Crystal, Space group, System, Functional, Remark, Result, measured
HfAg, P4/nmm, -, r²SCAN0, -, mean atomic volume 19 Å3/atom, -
spinel CdSc2S4, -, on the r2SCAN structure, B3LYP, -, calculated VBM–CBM gap 2.3 eV, "optical gap 2.3 eV (spinel, optical absorption)"
cubic yttrium oxide, Ia-3, -, rev-vdW-DF2, -, shear modulus of a randomly oriented polycrystal 64.9 GPa; E (polycrystalline average) 169 GPa; orientation-averaged Poisson's ratio 0.304; single-crystal elastic constant C11 214 GPa; single-crystal elastic constant C12 109 GPa; single-crystal elastic constant C13 109 GPa, "shear modulus 69.6 GPa (ceramic, 298 K, extrapolated to zero porosity), Young's modulus 170 GPa (ceramic), Poisson's ratio 0.3 (cubic, 293 to 1273 K), C11 233 GPa (cubic, single crystal, 298 K), C12 101 GPa (cubic, single crystal, 298 K)"
BaGd2CuO5 (Gd211), Pnma, -, RPBE, -, electronic part of the relative permittivity (εel) 6.37, -
millerite (nickel(II) sulfide), R3m, -, PBE+D3, D3 may have made this false, unit-cell parameter a 9.457 Å; c-axis lattice parameter 3.111 Å, "a = 9.616, c = 3.152 Å (millerite, 298 K, X-ray diffraction)"
ZrSiO4 (zirconium silicate), I41/amd, -, GGA-PBE, -, enthalpy of formation -3.1 eV per atom, "formation enthalpy -2031.5 kJ/mol, or -3.5092 eV/atom (zircon, 298 K)"
Tl2SnS3, C2/m, on the r2SCAN+rVV10 structure, G0W0@r²SCAN, -, calculated Eg^dir 1.88 eV, band gap 1.44 eV (monoclinic)
BaCuSeF, P4/nmm, -, HSE06+D3, -, calculated Eg^dir 2.53 eV, "band gap 3.0 eV (298 K, bulk sample, undoped)"
LiCuVO4 (lithium copper vanadate), Imma, -, revPBE, it relaxed far from the starting structure, Cu spin moment 0.56 μ_B, "ordered moment 0.31 μB (orthorhombically distorted inverse spinel, single crystal, for Cu, elastic neutron diffraction)"
ordered Ba0.6Sr0.4TiO3, C2/m, on the r2SCAN structure, CAM-B3LYP, -, calculated Eg^dir 6.41 eV, "Ba0.6Sr0.4TiO3 (alloy, Pm-3m): smallest direct gap 3.55 eV (film, optical transmission)"
zircon-type lutetium orthovanadate, -, -, PBE+D3, -, highest phonon frequency as q → 0 including the nonanalytic term 944 cm^-1, -
β-HfB2O5, -, -, HSE06+D3, -, calculated VBM–CBM gap 6.3 eV, -
Pb5Ge3O11 (lead germanate), P3, -, "HSE06, corrected for spin-orbit coupling", -, calculated VBM–CBM gap 3.5 eV, "band gap 3.2 eV (single crystal, approximate)"
ordered Ba0.9Sr0.1TiO3, P4, -, BLYP, it relaxed far from the starting structure, mean atomic volume 14 Å3/atom, -
AlB2-type thorium disilicide, -, -, "BEEF-vdW, with its ensemble's spread", -, enthalpy of formation -0.6 eV per atom, "formation enthalpy -174.1 kJ/mol (hexagonal, 298 K)"
Heusler Cu2MnIn, -, -, r²SCAN, -, mean atomic volume 15 Å3/atom, volume 14.80 Å³/atom (diffraction)
BaMnO3 (barium manganite), P63mc, -, r²SCAN+U, without LO-TO splitting, highest Γ-point phonon frequency 667 cm^-1, "highest zone-centre phonon 663 cm⁻¹ (polycrystal, 300 K, infrared reflectivity)"
cubic perovskite potassium manganese fluoride, -, -, vdW-DF3-opt2, -, Mn spin moment 4.09 μ_B, "ordered moment 5.1 μB (perovskite, for Mn, neutron diffraction)"
rock-salt CsF, Fm-3m, -, revPBE, -, enthalpy of formation -2.5 eV per atom, "formation enthalpy -553.4 kJ/mol, or -2.868 eV/atom (298.15 K, evaluated thermochemical data)"
yellow-phase cesium lead iodide, -, -, LAK, -, enthalpy of formation -1.2 eV per atom, formation enthalpy -538.9 kJ/mol (solution calorimetry in DMSO)
Pb2Nb2O3(SeO3)4, C2/c, -, PBE+D3, -, enthalpy of formation -1.5 eV per atom, -
Nd3Ni13B2, P6/mmm, -, revTPSS, -, enthalpy of formation -0.3 eV per atom, -
Li2PbGeS4, I-42m, on the r2SCAN structure, QSGW with the vertex, -, calculated Eg^dir 3.90 eV, -
perovskite potassium zinc fluoride, Pm-3m, -, r²SCAN, -, single-crystal elastic constant C33 148 GPa; single-crystal elastic constant C44 37.1 GPa; single-crystal elastic constant C66 37.1 GPa, C44 38.1 GPa
Cr2(SO4)3 (chromium(III) sulfate), R-3, -, HSE06+D3, D3 may have made this false, enthalpy of formation -1.7 eV per atom, "formation enthalpy -2950 kJ/mol, or -1.799 eV/atom (hexagonal, 298 K)"
Ce6Si4S17, P-1, -, r²SCAN+rVV10, -, mean atomic volume 23 Å3/atom, volume 23.41 Å³/atom (diffraction)
rock-salt gadolinium nitride, -, -, RPBE, -, mean atomic volume 16 Å3/atom, volume 15.62 Å³/atom (diffraction)
aragonite calcium carbonate, Pnma, -, r²SCAN+D3, -, static dielectric constant κ 9, "static permittivity 8.67 (aragonite, at 1 MHz)"
Cs3Nb2AsSe11, Cc, on the r2SCAN+rVV10 structure, HSE, -, calculated Eg^dir 2.05 eV, -
Pb3Bi(PO4)3, Cc, -, optB86b-vdW, -, enthalpy of formation -2.0 eV per atom, -
Ti5Si3, P63/mcm, -, GGA-PBEsol, -, Ti spin moment 0.00 μ_B, -
β-potassium hexafluoroaluminate, -, -, GGA-PBEsol, -, unit-cell parameter a 13.292 Å; c-axis lattice parameter 8.578 Å, -